When ordered Ti0.5Zr0.5S2 (space group P-3m1) (-2.4% biaxial strain parallel to (0001)) is calculated with LDA, the volume is 18.3 Å³ per atom.

When B4 magnesium oxide ([1-100], [0001] shear strain component = +1.8%) is calculated with r2SCAN+D4, the effective mass of electrons is 0.37 mₑ.

When Ba1 O6 Pb1 Sn2 (space group Amm2) (+1% biaxial strain parallel to (001)) is calculated with GGA-PBEsol, the effective mass of electrons is 0.23 mₑ.

We ran r²SCAN on Al9 Ta2 Ti1 (space group Fmmm) (+1% biaxial strain parallel to (001)) and found that its volume is 15.9 Å³ per atom.

We ran r²SCAN on ordered Sn0.25Si0.25Ge0.5 (space group P3m1) (remark: without LO-TO splitting) and found that its ω_max(Γ) is 361 1/cm.

When La1 Pd2 Si3 (space group P6/mmm) is calculated with GGA-PBEsol, the elastic constant C44 is 40.99 GPa, the Voigt-Reuss-Hill Poisson ratio ν_VRH is 0.370, the speed of sound (longitudinal, polycrystalline) is 5.068 km/s, the speed of sound (shear waves, polycrystal) is 2.304 km/s and the θD from the mean sound velocity is 301.3 K.

When ordered W0.5Mo0.5O3 (space group Amm2) ([100], [010] shear strain component = +1.2%) is calculated with GGA-PBE, the calculated minimum direct band gap is 1.634 eV.

We ran GGA-PBEsol on A-type scandium oxide and found that its density ρ is 4.215 g cm⁻³, its mean nearest-neighbor separation is 2.097 Å, its cell length a is 3.362 Å, its lattice parameter c is 5.550 Å and its ⟨dNN⟩ (Sc site, 7-fold coordination) is 2.205 Å. When Sc2O3 (Ia-3) is measured, the density is 3.864 g/cm³ (powder, given as specific gravity).

When Bi6 Se5 Te1 (space group P3m1) is calculated with GFN1-xTB (tight binding), the elastic constant C44 is 25.55 GPa.

When hcp titanium is calculated with GFN1-xTB (tight binding), the volume is 18.3 Å³ per atom. Measurements on it find a volume of 17.64 Å³/atom (diffraction).

We ran PBE+D3(BJ) on HfSSe (space group P3m1) (+4.5% shear strain between [1-100] and [0001]) and found that its strain energy is 2.153 meV/atom and its shear stress is 0.691 GPa.

When Pb2Sn2SeSTe2 (space group Pm) (-1% biaxial strain in the (001) plane) is calculated with GGA-PBE (remark: doubtful: the gap is so narrow that the bands may be inverted), the hole conductivity effective mass (directional harmonic mean) is 0.230 mₑ.

We ran LDA on zinc-blende indium phosphide (space group F-43m) (-2% biaxial strain parallel to (001)) and found that its strain energy is 6.003 meV/atom and its mean in-plane stress σ∥ (positive = tensile) is -1.956 GPa.

When ordered Sn0.2Si0.8C (space group I-4m2) is calculated with MACE-MPA-0+D3(BJ) (machine-learned potential), the volume is 11.3 Å³ per atom.

We ran r²SCAN on As2 F12 K1 Rb1 (space group P-1) (+1.6% biaxial strain parallel to (001)) and found that its volume is 14.7 Å³ per atom.

We ran PBEsol0 on H1 Si3 (space group P-3m1) and found that its calculated minimum direct band gap is 2.837 eV.